Simulation summary

formula	space group	system	functional	volume [Å³/atom]	experiment
bcc Nb	-	pressurized to 6 GPa	DFT-PBE	17.8	Nb (Im-3m) at ambient pressure: volume 17.98 Å³/atom (diffraction)
In2AgCuTe4	I-4	-	PET-OMAD-S (machine-learned potential)	31.4	-
KI	Fm-3m	-	DFT-PBEsol	43.2	volume 44.09 Å³/atom (diffraction)
β-PbO2	P4_2/mnm	pressurized to 1.5 GPa	DFT-PBEsol	14.1	PbO2 (P42/mnm) at ambient pressure: volume 13.88 Å³/atom (diffraction)
PbSr2	Pnma	-	DFT-PBEsol	37.6	volume 38.47 Å³/atom (diffraction)
icosahedral boron arsenide (B6As)	-	-	DFT (LDA)	8.9	-
TiMoN2	R3m	-	DFT (LDA)	11.6	-
In3Lu	Pm-3m	-	PW91	24.6	volume 23.59 Å³/atom (diffraction)
AlGa2P2Sb	Cm	-	PET-OMat-S+D3(BJ) (machine-learned potential)	22.7	-
NbFeSb	F-43m	-	DFT (LDA)	16.7	-
cubic SrF2	-	-	DFT-PBE	16.5	volume 16.26 Å³/atom (diffraction)
MgCd2S2Se	I-4m2	-	PET-MAD-S 1.6 (machine-learned potential)	25.5	-
AgW3	Pm-3m	-	WC	15.8	-
Hg2Pb	P6/mmm	-	PET-OMAD-S (machine-learned potential)	25.2	-
Ag2BaAs2	I4/mmm	-	optB86b-vdW	23.3	volume 23.02 Å³/atom (295 K, diffraction)
cubic perovskite TaKO3	-	pressurized to 20 GPa	DFT (LDA)	11.4	TaKO3 (Pm-3m) at ambient pressure: volume 12.69 Å³/atom (298 K, diffraction)
galena (PbS)	Fm-3m	+2.4% biaxial strain in the (001) plane	DFT-r2SCAN	27.8	unstrained PbS (Fm-3m): volume 26.15 Å³/atom (diffraction)
cubic perovskite CsCaF3	Pm-3m	-	DFT-PBEsol	18.1	-
Be	P6_3/mmc	(10-10) plane strained biaxially by +0.75%	DFT-r2SCAN	8.0	unstrained Be (P63/mmc): volume 8.11 Å³/atom (diffraction)
hcp Y	-	pressurized to 1 GPa	DFT (LDA)	29.5	Y (P63/mmc) at ambient pressure: volume 33.18 Å³/atom (diffraction)
ordered Mg0.75Zn0.25O	Pm-3m	(001) plane strained biaxially by -1%	DFT-PBE	9.6	-
fcc Cu	-	pressurized to 4.5 GPa	PW91	11.7	Cu (Fm-3m) at ambient pressure: volume 11.81 Å³/atom (diffraction)
LiH	Fm-3m	-	DFT-PBE	8.0	volume 8.45 Å³/atom (diffraction)
W2MoN3	P-6m2	-	DFT-PBEsol	10.0	-